DFT results

monoclinic ordered Hf0.5Ti0.5Au (C2/m) by MACE-MPA-0 (machine-learned potential) -> shear modulus (Hill average) 26.51 GPa, Young's modulus (Hill average) 74.28 GPa, highest zone-centre vibration of the computed cell 171.3 cm⁻¹, energy of mixing from TiAu and HfAu in the Pmma structure 8.313 meV/atom, Poisson's ratio (Hill average) 0.401, longitudinal speed of sound in a polycrystal 3.384 km/s
Nb2Ti3C5 (R-3m), neutral Ti vacancy (site 1 of 2), 40-atom cell by r²SCAN (remark: doubtful: the cell's symmetry or starting geometry may have kept it from a lower structure) -> density of states within about 0.4 eV of the Fermi level 0.260 states/eV per atom
orthorhombic ZnSn3O4 (Amm2), 2D sheet, 3 layers by SevenNet-0+D3(BJ) (machine-learned potential) -> cleavage energy 0.42 J/m2
cubic ZnAgScY (F-43m), Mg-for-Zn substitution (Mg_Zn), 1 in 8 by PET-OMat-S (machine-learned potential) -> substitution energy 0.71 eV
tetragonal FeMnBaAs2 (I-4m2) by PET-OMat-S (machine-learned potential) (remark: doubtful: it relaxed to a cell whose proportions differ from the given one's by over 8%) -> formation energy -0.56 eV/atom
cubic RhHf2 (Fd-3m), Ta-for-Hf substitution (Ta_Hf) (6-fold site), 1 in 16 by PBEsol+DMFT -> largest lasting moment of a d shell in the paramagnet 0.058 μB, largest instantaneous moment of a d shell 1.248 μB
NaBa4CuC2O10 (I-42m), neutral O vacancy (site 1 of 3), 36-atom cell, from the pure elements by MACE-MPA-0 (machine-learned potential) -> formation energy 4.51 eV
hexagonal PtLa2As2 (P63/mmc), Sn-for-As substitution (Sn_As) (6-fold site), 1 in 12 by GGA-PBEsol -> density of states within about 0.4 eV of the Fermi level 0.354 states/eV per atom
tetragonal RhWNb6 (I4/mmm), (100) surface plane, 4.6 Å film by r²SCAN+SOC (remark: doubtful: it includes the strain energy of another functional's geometry) -> surface energy 2.45 J/m2
cubic AlOsMoLi (F-43m) by HSE -> density of states within about 0.4 eV of the Fermi level 0.098 states/eV per atom
L12 InPt3, Ca-for-In substitution (Ca_In), 1 in 8 by rMS-RPBEl (remark: doubtful: it includes the strain energy of another functional's geometry) -> substitution energy -0.31 eV
tetragonal CuAg (P4/nmm) by r²SCAN+SOC -> density of states within about 0.2 eV of the Fermi level 0.286 states/eV per atom
K2ZnSi2O6 (C2221) by r²SCAN -> lattice constant a 6.295 Å, lattice constant b 9.542 Å, lattice constant c 10.44 Å; vs experiment: a = 6.298, b = 9.554, c = 10.45 Å (293 K, diffraction, on the paper's own axes)
hexagonal Ir3HfB4 (P63/m) by LDA -> density of states within about 0.4 eV of the Fermi level 0.259 states/eV per atom
tetragonal Ti5HfC3N3 (P4mm), neutral C-on-N antisite defect (C_N) (site 3 of 3), 48-atom cell by r²SCAN -> density of states within about 0.4 eV of the Fermi level 0.290 states/eV per atom
trigonal In2Cu2AgNi (P3m1) by PET-OMat-S (machine-learned potential) -> bulk modulus 101 GPa
orthorhombic Ni2Ti4P3 (Amm2) by r²SCAN+SOC -> density of states within about 0.4 eV of the Fermi level 0.539 states/eV per atom
Ta4Mo (I4/mmm), (101) surface, 9.5 Å film by HSEsol -> computed band gap 0.00 eV
tetragonal Co4ZrP2 (P42/mnm) by GGA-PBEsol -> density of states within about 0.4 eV of the Fermi level 1.073 states/eV per atom, spin polarisation near the Fermi level -7.32 %, largest spin moment on one atom 0.236 μB
trigonal Sn4HfS3Se7 (P3m1), neutral vacancy on the Se sublattice (V_Se) (site 7 of 7), 45-atom cell, from the pure elements by HSE06+D3(BJ) (remark: doubtful: it includes the strain energy of another functional's geometry) -> formation energy 1.70 eV
tetragonal Ru2LaSi2N (I4/mmm), (100) surface plane, 10.2 Å film by HSE (remark: doubtful: it includes the strain energy of another functional's geometry) -> surface energy 2.08 J/m2
Ga2La2Mg, thin film exposing the (100) face, about 8 Å thick (on the ordered crystal's own axes), with Al for the outermost Ga by vdW-DF-cx -> work function 3.10 eV
orthorhombic Ag2Te3 (Immm), (010) surface plane, 8.7 Å film by MS-PBEl -> work function 3.77 eV
Ba2TlPCl2 (P-6m2), (11-20) surface, 6.6 Å film by LDA -> electron affinity 2.89 eV